[r²SCAN] Ag1 La2 Mg16 (R3m, no. 160): average volume per atom = 24.2 A^3/atom
[r²SCAN] C6 Co1 Cs2 N6 Rb1 (P21/c, no. 14): average volume per atom = 22.3 A^3/atom
[r2SCAN+U+rVV10] NH4CuPO4·H2O (P21/c, no. 14): average volume per atom = 8.4 A^3/atom; vs experiment: CuPH6NO5 (Pmn21): volume 8.38 Å³/atom (diffraction)
[r²SCAN] Cu1 Pd6 Sc1 (P4/mmm, no. 123): average volume per atom = 14.9 A^3/atom
[r2SCAN+rVV10] Ba2 Ce1 P4 Th1 (P2/m, no. 10): average volume per atom = 29.2 A^3/atom
[r²SCAN] Pt8 Ta1 (I4/mmm, no. 139): average volume per atom = 15.4 A^3/atom
[r2SCAN+U+rVV10] Ag1 Br6 Mn2 (P-31m, no. 162): average volume per atom = 26.1 A^3/atom
[r2SCAN+rVV10] Ag1 S1 Se1 Sn1 (P4mm, no. 99): average volume per atom = 22.9 A^3/atom